Calculated properties

CaTiVCo₂Sb₃ [No. 156] | HSE06 | calculated band gap 0.45 eV
ZnTe [No. 181] | r2SCAN+rVV10 | volume 25.5 Å³ per atom [measured: ZnTe (F-43m): volume 28.08 Å³/atom (diffraction)]
SrLa₃Al₆Th₄Si₆O₁₀ [No. 160] | r2SCAN | density 5.81 g/cm³ | energy above competing phases 60 meV/atom | cohesive energy 6.11 eV/atom | states at Fermi level 0.07 per eV per atom
SbSiSe3 [P21/c], (011) surface | r2SCAN+rVV10 | surface energy 0.32 J/m²